First-principles data

GaRhLi₂ (F-43m) by DFT (PBE) → density of states N(E) averaged over approximately E_F ± 0.2 eV 0.326 states/eV per atom, mean Fermi velocity ⟨v_F⟩ 7.868 10⁵ m/s
Cr₃VB₃C (Amm2), -0.8% (001) biaxial strain by PW91 → calculated electronic band gap 0.00 eV
HfGeSi₂O₈ (Pmmm), at 10 gigapascals by r2SCAN meta-GGA → length of lattice vector a 2.835 Å, b lattice parameter 6.212 Å, lattice parameter c 6.221 Å, density 6.598 g/cm^3, mean nearest-neighbour distance 1.817 Å, shortest O nearest-neighbour distance 1.769 Å
Cu₄CaBaO₄ (I-4m2) by DFT (PBEsol) → density 5.563 g/cm^3, mean nearest-neighbour distance 1.950 Å, length of lattice vector a 5.527 Å, lattice parameter c 9.684 Å, avg. NN distance at the Ca site (2 neighbors) 2.262 Å
Al₆N₅P (P3m1), +2% (0001) biaxial strain by DFT (PBEsol) → density of states N(E) averaged over approximately E_F ± 0.4 eV 0.049 states/eV per atom, average of the two in-plane principal stresses (tension taken as positive) 5.791 GPa
ordered V₃Sn₀.₅Ge₀.₅ (Pm-3), +3% (001) biaxial strain by DFT (PBE) → volume 14.9 Å3/atom
Mg2Si (Fm-3m) by PBE+D3(BJ) → volume 20.5 Å3/atom [experiment: volume 21.34 Å³/atom (diffraction)]
Co₆ZrGe₃Si₃ (P-6m2), +2% (0001) biaxial strain by DFT-LDA → calculated electronic band gap 0.00 eV
PtSnS₂Te₂ (P2/m), +1.5% (001) biaxial strain by TPSS → density of states N(E) averaged over approximately E_F ± 0.2 eV 0.198 states/eV per atom
ZnCd₅Se₆ (R3) by LDA (VWN) → calculated electronic band gap 0.45 eV
AgBiO2 (P4mm) by PBE+D3(BJ) → calculated electronic band gap 0.21 eV
CdI2-type FeBr₂, under uniaxial strain of +2% in the [11-20] direction, other dimensions fixed by r2SCAN+rVV10 → magnetic moment 1.33 μ_B/atom [experiment: unstrained FeBr2 (P-3m1): saturation moment per atom 1.416 μB (in a saturating field, 4.2 K, magnetization above the metamagnetic transition at 3.15 T)]
trigonal Te by PBE+D3(BJ) → length of lattice vector a 4.312 Å, lattice parameter c 5.971 Å, density 6.612 g/cm^3, mean nearest-neighbour distance 2.917 Å, shortest Te nearest-neighbour distance 2.917 Å, maximum first-shell bond length around tellurium 2.917 Å [experiment: a = 4.45, c = 5.88 Å (A8), density 6.24 g/cm³ (hexagonal-rhombohedral, 293 K)]
BiTiO3 (Pm-3m) by SCAN → calculated electronic band gap 0.00 eV
VTi₄CN₄ (Immm), -0.8% (001) biaxial strain by r2SCAN meta-GGA → calculated electronic band gap 0.00 eV
Se (P3₁21), +1% (0001) biaxial strain by PBE+D3(BJ) → length of lattice vector a 4.098 Å, lattice parameter c 5.105 Å, density 5.299 g/cm^3, mean nearest-neighbour distance 2.437 Å, shortest Se nearest-neighbour distance 2.437 Å, maximum first-shell bond length around selenium 2.437 Å [experiment: unstrained Se (grey hexagonal, P3121): a = 4.366, c = 4.959 Å; unstrained Se (hexagonal chains, P3121): density 4.81 g/cm³ (298 K)]
W₂InLiO₈ (P2) by PBE+U (remark: doubtful) → harmonic mean of the directional hole effective masses 2.851 m_0
ZnPdLa₂ (P4/mmm) by SCAN → density of states N(E) averaged over approximately E_F ± 0.2 eV 0.790 states/eV per atom, mean Fermi velocity ⟨v_F⟩ 4.426 10⁵ m/s
PbSi₂ (P3m1), cell parameters taken from SnSi₂ by PET-OMat-S (machine-learned potential) → Hill-averaged shear modulus G_H 27.70 GPa, Hill-averaged Young's modulus 73.09 GPa, C11 106.5 GPa, C12 49.69 GPa, C13 42.33 GPa, C33 124.6 GPa
NiIrW₂ (Pmmm) by DFT (PBE) → lowest zone-centre optic mode frequency (negative when imaginary) 91.48 cm-1
B8N7As (Fmm2) by vdW-DF-cx → m_e* 0.41 m_0
ScLuO₃ (P2/m) by DFT (PBE) → volume 12.0 Å3/atom
InAgCs₂Cl₆ double perovskite (Fm-3m), +4.5% (001) biaxial strain by PBE0@PBE → calculated electronic band gap 2.99 eV
MgHgI4 (P-4m2), -0.75% biaxial strain in the (001) plane by CHGNet 0.3.0+D3(BJ) (machine-learned potential) → volume 39.0 Å3/atom
MgSrS₂ (R-3m), uniaxially strained by +1% along [11-20] by HSE06@PBE → calculated electronic band gap 3.71 eV
MnW (R-3m) by DFT (PBEsol) (remark: not the ground state) → volume 13.6 Å3/atom
MoNb (P4/mmm), on the lattice of MoNi by DFT (PBE) → out-of-plane (c-axis) ρλ product 3.082 10⁻¹⁶ Ω m²
ordered HgS₀.₈Se₀.₂ (I-4m2) by PET-OMAD-S (machine-learned potential) → bulk modulus B 56 GPa
SnVAs₂Cl₂ (P2/m), at 1 gigapascals by rVV10 → volume 22.3 Å3/atom
KCO2 (Pbam), +3% shear strain between [010] and [001] by DFT (PBE) → strain energy per atom 0.222 meV/atom, shearing stress (τ) 0.157 GPa
SnSiO4 (Cmmm), +1% biaxial strain in the (001) plane by HSE06@PBE → calculated electronic band gap 3.87 eV
chalcopyrite CdSiAs₂ by HSEsol → calculated minimum direct energy gap 1.412 eV [experiment: band gap 1.55 eV (chalcopyrite, 298 K, direct)]